DFT results

Mg₁₆Zn₁₆OTe₃₁ [Cmm2], (111) face; r2SCAN; surface energy 0.31 J m⁻²
SrCaLaIn₅As₆ [P3m1], (11-20) face; r2SCAN (remark: on (11−20), N next to Ca and La, H to As and La); energy of dissociatively adsorbed NH₃ with adjacent fragments, using the r²SCAN functional -1.11 eV
TbS2 [P21/c]; HSE06 (remark: 4f levels left out); computed band gap 1.04 eV
IrF3 [R-3c]; r2SCAN+rVV10; heat of formation -1.54 eV/atom [experimental value: formation enthalpy = -1013 kJ/mol for Ir2F6 (0 K)]
Ti₂Mo₃N₆ [P6₃/mcm]; r2SCAN (remark: the magnetic order is undecided); largest local moment 0.19 μ_B; volume magnetization μ_0M 0.07 T; magnitude of the spin polarisation of the Fermi-level density of states 21 %; energy advantage of parallel spin alignment over the best alternative arrangement 2 meV per magnetic atom
Hf₂Nb₅Ga₃Al₂₀ [Cmmm], (010) face, slab: large; RPBE; E_ads(H) from RPBE -0.03 eV; E_ads(N) from RPBE -1.05 eV; RPBE adsorption energy of H relative to that of N 1.02 eV
AgCuWTe4 [I222]; r2SCAN+rVV10; magnetic moment 0.00 μB/atom
CsDySe2 [R-3m]; r2SCAN+rVV10; mass density 5.93 g cm⁻³; energy above the lowest-energy combination of other phases -99 meV atom⁻¹